With PET-OMAD-S (machine-learned potential), we obtain for ordered GaP0.6As0.2Sb0.2 [Cm] (remark: without LO-TO splitting) a highest phonon wavenumber at q = 0 (without LO–TO splitting) of 359 1/cm.

With PET-OMat-S (machine-learned potential), we obtain for Nb2CoAlS2 [Pm] (remark: without LO-TO splitting) a highest phonon wavenumber at q = 0 (without LO–TO splitting) of 404 1/cm.

Calculations on ordered Mg0.5Cd0.25Zn0.25Te [R3m] with MACE-MPA-0 (machine-learned potential) (remark: without LO-TO splitting) yield a highest phonon wavenumber at q = 0 (without LO–TO splitting) of 254 1/cm.

With PET-OMat-S (machine-learned potential), we obtain for CaMnSb2 [I4/mmm] (remark: not the ground state; without LO-TO splitting) a highest phonon wavenumber at q = 0 (without LO–TO splitting) of 206 1/cm.

Calculations on 1T-TiSe2 [P-3m1] (-2.4% biaxial strain in the (0001) plane, other dimensions held) with PBE+D3(BJ) (remark: without LO-TO splitting) yield a highest phonon wavenumber at q = 0 (without LO–TO splitting) of 330 1/cm.

Calculations on cubic CsPbBr3 [Pm-3m] with CHGNet 0.3.0 (machine-learned potential) (remark: without LO-TO splitting) yield a highest phonon wavenumber at q = 0 (without LO–TO splitting) of 97 1/cm.

Calculations on t-HfO2 (at 10 GPa) with PBE (remark: without LO-TO splitting) yield a highest phonon wavenumber at q = 0 (without LO–TO splitting) of 686 1/cm. Experimentally, HfO2 (P21/c) at ambient pressure has a highest zone-centre phonon of 773 cm⁻¹ (Raman scattering).

Calculations on CaF2 [Fm-3m] (+1% [001] uniaxial strain) with PBE (remark: without LO-TO splitting) yield a highest phonon wavenumber at q = 0 (without LO–TO splitting) of 308 1/cm. Experiment gives unstrained CaF2 (fluorite, Fm-3m) a highest zone-centre phonon of 320 cm⁻¹ (Raman spectroscopy).

Calculations on wurtzite LiBr [P63mc] with CHGNet 0.3.0 (machine-learned potential) (remark: without LO-TO splitting) yield a highest phonon wavenumber at q = 0 (without LO–TO splitting) of 273 1/cm. Experiment gives LiBr (Fm-3m) a highest zone-centre phonon of 170 cm⁻¹ (film, far-infrared transmission).

With PBEsol, we obtain for Cd5ZnS6 [P3m1] (biaxial ε_∥ = -0.5%, (0001) plane) (remark: without LO-TO splitting) a highest phonon wavenumber at q = 0 (without LO–TO splitting) of 323 1/cm.

With GFN1-xTB (tight binding), we obtain for ε-CoSi (remark: without LO-TO splitting) a highest phonon wavenumber at q = 0 (without LO–TO splitting) of 410 1/cm. Experimentally, CoSi (P213) has a highest zone-centre phonon of 420 cm⁻¹ (single crystal, infrared reflectivity).

Calculations on Li2TiF6 [P42/mnm] (-1% uniaxial strain along [100]) with PBE (remark: without LO-TO splitting) yield a highest phonon wavenumber at q = 0 (without LO–TO splitting) of 674 1/cm.

With PBEsol, we obtain for fluorite-type PtSn2 [Fm-3m] (biaxial ε_∥ = -1.6%, (001) plane) (remark: without LO-TO splitting) a highest phonon wavenumber at q = 0 (without LO–TO splitting) of 153 1/cm.

Calculations on ordered AlAs0.5Sb0.5 [P-4m2] with LDA (remark: without LO-TO splitting) yield a highest phonon wavenumber at q = 0 (without LO–TO splitting) of 362 1/cm.

Calculations on zinc-blende CdTe [F-43m] with PBEsol (remark: without LO-TO splitting) yield a highest phonon wavenumber at q = 0 (without LO–TO splitting) of 143 1/cm. Experimentally, it has a highest zone-centre phonon of 141 cm⁻¹ (Raman scattering).

With PET-MAD-S 1.6 (machine-learned potential), we obtain for ordered Na0.5Li0.5Br [P4/mmm] (at the lattice parameters of NaLiCl2) (remark: without LO-TO splitting) a highest phonon wavenumber at q = 0 (without LO–TO splitting) of 267 1/cm.

With MACE-MPA-0 (machine-learned potential), we obtain for Pb2ScTaO6 [P4/mmm] (remark: without LO-TO splitting) a highest phonon wavenumber at q = 0 (without LO–TO splitting) of 734 1/cm. Experiment gives Pb2ScTaO6 (Fm-3m) a highest zone-centre phonon of 830 cm⁻¹ (Raman scattering).

With PET-OMAD-S+D3(BJ) (machine-learned potential), we obtain for NbP [I41md] (at 4 GPa) (remark: without LO-TO splitting) a highest phonon wavenumber at q = 0 (without LO–TO splitting) of 419 1/cm. Experiment gives NbP (I41md) at ambient pressure a highest zone-centre phonon of 391 cm⁻¹ (single crystal, Raman at room temperature).

Calculations on B2 NiAl (+1.6% (111) biaxial strain, out-of-plane dimension fixed) with PBE (remark: without LO-TO splitting) yield a highest phonon wavenumber at q = 0 (without LO–TO splitting) of 292 1/cm.

Calculations on a sheet of FeBr2 (ε_biax = +1% in plane) with LDA (remark: without LO-TO splitting) yield a highest phonon wavenumber at q = 0 (without LO–TO splitting) of 244 1/cm.

With SevenNet-0 (machine-learned potential), we obtain for YTiO3 [R-3c] (remark: without LO-TO splitting) a highest phonon wavenumber at q = 0 (without LO–TO splitting) of 584 1/cm. Experimentally, YTiO3 (Pnma) has a highest zone-centre phonon of 650 cm⁻¹ (single crystal, 80 K, polarized Raman scattering).

With SevenNet-l3i5 (machine-learned potential), we obtain for MnFe2Pt4Ni5 [Pmm2] (remark: without LO-TO splitting) a highest phonon wavenumber at q = 0 (without LO–TO splitting) of 249 1/cm.

Calculations on Ru2MoSi6 [Immm] with PET-OMat-S (machine-learned potential) (remark: without LO-TO splitting) yield a highest phonon wavenumber at q = 0 (without LO–TO splitting) of 421 1/cm.

With PBE, we obtain for RbF [P6_3/mmc] (remark: without LO-TO splitting) a highest phonon wavenumber at q = 0 (without LO–TO splitting) of 166 1/cm. Measurements on RbF (Fm-3m) find a highest zone-centre phonon of 156 cm⁻¹ (far-infrared reflection).

Calculations on B2 MgLa [Pm-3m] (-3% biaxial strain in the (001) plane, other dimensions held) with PBE (remark: without LO-TO splitting) yield a highest phonon wavenumber at q = 0 (without LO–TO splitting) of 211 1/cm.

With PBEsol, we obtain for ScGa2AlS6 [R3] (remark: without LO-TO splitting) a highest phonon wavenumber at q = 0 (without LO–TO splitting) of 367 1/cm.

Calculations on Cd6S4TeSe [R3] with Stillinger-Weber (force field) (remark: without LO-TO splitting) yield a highest phonon wavenumber at q = 0 (without LO–TO splitting) of 364 1/cm.

Calculations on MgZn4O5 [R3m] with rigid-ion Morse (force field) (remark: without LO-TO splitting) yield a highest phonon wavenumber at q = 0 (without LO–TO splitting) of 698 1/cm.

Calculations on SiSeH2 [P4/mmm] (on the lattice of SiTeH2) with PET-OMAD-S (machine-learned potential) (remark: without LO-TO splitting) yield a highest phonon wavenumber at q = 0 (without LO–TO splitting) of 1489 1/cm.

Calculations on TiPtSi [Pnma] (-4.5% biaxial strain in the (001) plane) with PBEsol (remark: without LO-TO splitting) yield a highest phonon wavenumber at q = 0 (without LO–TO splitting) of 475 1/cm.

Calculations on In2AlN2Sb [Imm2] with AM05 (remark: without LO-TO splitting) yield a highest phonon wavenumber at q = 0 (without LO–TO splitting) of 669 1/cm.

Calculations on Si-II (+1.2% [110] uniaxial strain) with r2SCAN (remark: without LO-TO splitting) yield a highest phonon wavenumber at q = 0 (without LO–TO splitting) of 313 1/cm. As measured, unstrained Si (Fd-3m) has a highest zone-centre phonon of 520 cm⁻¹ (Raman scattering).